DFT (PBE) run on monoclinic zirconium titanate (space group P21/m), +1.5% biaxial strain parallel to (100) finished: calculated Eg = 2.8 eV; vs experimental value: unstrained ZrTiO4 (alloy, Pbcn): band gap 3.65 eV (diffuse reflectance at room temperature)
PET-MAD-S 1.6 (machine-learned potential) run on tetragonal Ga2GeTe4 (space group I-4m2) (remark: without LO-TO splitting) finished: top zone-centre optical mode = 203 cm⁻¹
DFT (PBEsol) run on trigonal SeTe3Zn4 (space group P3m1) finished: average volume per atom = 27 A^3/atom
SevenNet-0 (machine-learned potential) run on Bi2Sc4InGaN8 (space group Cmmm) finished: B0 = 184 GPa
DFT (PBE) run on rhombohedral tetratin triphosphide (space group R-3m) finished: unit-cell edge length a = 4.012 angstrom, unit cell dimension c = 36.00 angstrom, ρ = 5.635 g/cm³, mean nearest-neighbour distance = 2.735 angstrom, shortest Sn–neighbor distance in the first coordination shell = 2.688 angstrom, longest Sn–X distance (X = first-shell neighbor) = 2.973 angstrom; vs experimental value: a = 3.967, c = 35.3 Å (Bi3Se4 type, XRD), density 5.87 g/cm³ (As3Sn4 type, X-ray diffraction)
rigid-ion Morse (force field) run on Mg3Zn5O8 (space group P3m1), +4.5% shear strain between [11-20] and [0001] finished: strain energy = 3.063 meV per atom, shear stress component = 1.850 GPa
PBEsol+D3(BJ) run on fluorite-type Al2Cu (remark: without LO-TO splitting) finished: top zone-centre optical mode = 305 cm⁻¹
DFT (PBEsol) run on tetragonal scandium orthophosphate (space group I-4) finished: calculated minimum direct energy gap = 5.328 eV
r2SCAN meta-GGA run on monoclinic Cd3Se2Te2Zn (space group Cm), under uniaxial strain of -3% in the [001] direction finished: unit-cell edge length a = 14.72 angstrom, b = 4.460 angstrom, unit cell dimension c = 7.422 angstrom, ρ = 5.667 g/cm³, mean nearest-neighbour distance = 2.606 angstrom, shortest Cd–neighbor distance in the first coordination shell = 2.653 angstrom
PW91 run on orthorhombic AgCuI3K (space group Pmm2) finished: directionally averaged hole effective mass (harmonic mean) = 0.740 mₑ
HSE06 hybrid DFT run on Bi2GeSeTe3, isolated sheet (remark: doubtful) finished: conduction band minimum below the vacuum level = 5.0 eV
DFT (PBEsol) run on B2 AgMg finished: average volume per atom = 18 A^3/atom; vs experimental value: volume 18.00 Å³/atom (diffraction)
GFN1-xTB (tight binding) run on NaCl-type gallium(III) nitride, -3% biaxial strain parallel to (001) finished: frequency of the lowest Γ-point optical mode (negative values denote imaginary frequencies) = -149.7 cm⁻¹
r2SCAN meta-GGA run on trigonal C4Ge4Si7Sn (space group P3m1), P = 20 GPa (remark: doubtful: the cells may differ in a second way, such as a distortion that only some of them made, so their differences needn't come from the stated change) finished: near-Fermi-level density of states (DOS, window half-width ≈ 0.4 eV) = 0.245 states/eV per atom
r2SCAN meta-GGA run on tetragonal CrO4W (space group P-421m), -1.5% biaxial strain parallel to (110) finished: net magnetization = 0.0 μB/atom
PBEsol+U run on rhombohedral Li2O6SnW (space group R3) finished: directionally averaged hole effective mass (harmonic mean) = 3.175 mₑ